DFT results

Compound & Symmetry & System & expt. & Functional & Result \\
\hline
Ba₂CuMoSe₆ & #87 & - & - & DFT (LDA) & magnetic moment 0.12 Bohr magnetons per atom \\
CdO & #186 & - & CdO (Fm-3m): volume = 12.94 Å³/atom (diffraction) & DFT-PBEsol & volume per atom 16.3 Å³/atom \\
ordered InSe₀.₅S₀.₅ & - & isolated sheet, biaxial strain ε_∥ = +2.4% & - & PET-MAD-S 1.6 (machine-learned potential) & lowest zone-center optical phonon frequency (negative if imaginary) 36.38 1/cm \\
MgCdSi & #119 & - & - & DFT-PBE & volume per atom 22.9 Å³/atom \\